Calculated properties

Task: estimate the DFT (r2SCAN) result for PbSi (F-43m, No. 216).
Answer: volume 29.9 Å³/atom

Task: estimate the r2SCAN+rVV10 result for LaSbTe (Pnma).
Answer: volume 31.3 Å³/atom

Q: What does DFT (r2SCAN) give for LiTiPdIn (F-43m, No. 216)?
A: The volume is 15.9 Å³/atom.

Q: What does hybrid DFT (HSE06) give for LiCuSn2Te2Se (R3m, No. 160)?
A: The volume is 25.9 Å³/atom.

Q: What does DFT (r2SCAN) give for Ba2PbTiO6 (P4mm, No. 99)?
A: The volume is 14.4 Å³/atom.

Task: estimate the DFT (r2SCAN) result for PaReCo (Imma).
Answer: volume 16.8 Å³/atom

Q: What does DFT (r2SCAN) give for Al2Ti5N3 (R-3m, No. 166)?
A: The volume is 12.3 Å³/atom.

Experimentally, BiSe (Fm-3m) has a volume of 26.87 Å³/atom (diffraction).
Q: What does r2SCAN+rVV10 give for nevskite (BiSe)?
A: The volume is 30.1 Å³/atom.

Q: What does DFT (r2SCAN) give for CsMo3S3 (P6_3/m, No. 176)?
A: The volume is 24.3 Å³/atom.

Task: estimate the DFT (r2SCAN) result for Be4SeO7 (P63mc).
Answer: volume 8.4 Å³/atom

Task: estimate the r2SCANh result for TaWSi4 (P4/mmm, No. 123).
Answer: volume 13.8 Å³/atom

Task: estimate the DFT (r2SCAN) result for Ti3Be7Si2 (C2/m).
Answer: volume 10.7 Å³/atom

Q: What does DFT (r2SCAN) give for CuCoVO4(OH) (P2_12_12_1, No. 19)?
A: The volume is 10.3 Å³/atom.

Q: What does DFT (r2SCAN) give for NbSi (Cmcm, No. 63)?
A: The volume is 15.3 Å³/atom.

Q: What does r2SCANh give for AlRe3O12 (R3, No. 146)?
A: The volume is 17.5 Å³/atom.

Task: estimate the DFT (r2SCAN) result for Li2Cu4TiWTe8 (I-4m2, No. 119).
Answer: volume 28.7 Å³/atom

Task: estimate the r2SCAN+U+rVV10 result for V3BrCl2F6 (C2/m, No. 12).
Answer: volume 17.2 Å³/atom

Q: What does DFT (r2SCAN) give for Ni2Pd3 (C2/m)?
A: The volume is 13.4 Å³/atom.

Task: estimate the hybrid DFT (HSE06) result for Mg7Ge2Bi2 (R-3m).
Answer: volume 24.4 Å³/atom

Task: estimate the DFT (r2SCAN) result for Ba3Ga2Ge4 (Cmcm, No. 63).
Answer: volume 27.8 Å³/atom

Task: estimate the DFT (r2SCAN) result for LiMn9Ge8Te18 (Cmmm, No. 65).
Answer: volume 28.2 Å³/atom

When CsO2 (I4/mmm) is measured, the volume is 24.55 Å³/atom (diffraction).
Task: estimate the HSE06+D3 result for CsO2 (Immm, No. 71).
Answer: volume 23.1 Å³/atom

Task: estimate the r2SCAN+rVV10 result for NaSc3S4 (R-3m).
Answer: volume 18.6 Å³/atom

Q: What does DFT (r2SCAN) give for Ba4PbBi2 (I-42d, No. 122)?
A: The volume is 44.0 Å³/atom.